Calculated properties

Q: What does HLE16 give for Sc2GaAlN4 (#123) ((001) biaxial strain, ε = -1.2%)?
A: The theoretical smallest direct gap is 1.104 eV.

Task: estimate the DFT-r2SCAN result for CsICl2 (P63/mmc) (on the lattice of RbICl2).
Answer: theoretical smallest direct gap 2.656 eV

Task: estimate the TPSSh result for NaLiMgS2 (I-4m2).
Answer: theoretical smallest direct gap 3.705 eV

Task: estimate the TASK result for Rb2NaRhI4Br2 (#12) (under 4 GPa).
Answer: theoretical smallest direct gap 1.598 eV

Task: estimate the M05-2X result for GaAl2BP4 (R3m).
Answer: theoretical smallest direct gap 4.065 eV

Q: What does PBEsol+D3(BJ) give for Ga5As3Se3 (Pmm2)?
A: The theoretical smallest direct gap is 0.422 eV.
Experiment gives Ga2.5As1.5Se1.5 (alloy, sphalerite, F-43m) a band gap of 1.6 eV (conductivity and Hall vs temperature).

Q: What does DD-RSH-CAM give for LaSc2Br3At6 (#8)?
A: The theoretical smallest direct gap is 2.494 eV.

Q: What does DFT-HSE06 give for Be2PN3 (#36) (uniaxially strained by -0.75% along [001])?
A: The theoretical smallest direct gap is 6.480 eV.

Q: What does r2SCAN+D4 give for RbC (#189)?
A: The theoretical smallest direct gap is 3.793 eV.

Q: What does DFT-HSE06 give for LaYO3 (P3m1) (-2.25% biaxial strain in the (0001) plane)?
A: The theoretical smallest direct gap is 5.995 eV.

Task: estimate the DFT (LDA) result for InPS4 (I-4) (+0.5% uniaxial strain along [001]).
Answer: theoretical smallest direct gap 2.335 eV
Experimentally, unstrained InPS4 (I-4) has a band gap of 3.44 eV.

Q: What does HISS+SOC give for FrK3F4 (#65)?
A: The theoretical smallest direct gap is 7.835 eV, the shear modulus (Hill average) is 14.71 GPa, the Young's modulus (Hill average) is 37.74 GPa, the Poisson's ratio (Hill average) is 0.283, the longitudinal speed of sound in a polycrystal is 3.495 km/s and the transverse speed of sound in a polycrystal is 1.924 km/s.

Q: What does r2SCAN0 give for Sr2GeO4 (Ama2) (-2% biaxial strain in the (010) plane)?
A: The theoretical smallest direct gap is 6.000 eV.

Q: What does DD-RSH-CAM give for GeBrI (C2/m)?
A: The theoretical smallest direct gap is 3.068 eV.

Task: estimate the DFT-PBEsol result for CuPbAsO4 (#2) ((001) biaxial strain, ε = -0.75%).
Answer: theoretical smallest direct gap 2.051 eV

Task: estimate the vdW-DF3-opt2 result for Ba3InO4F (I4/mcm).
Answer: theoretical smallest direct gap 3.205 eV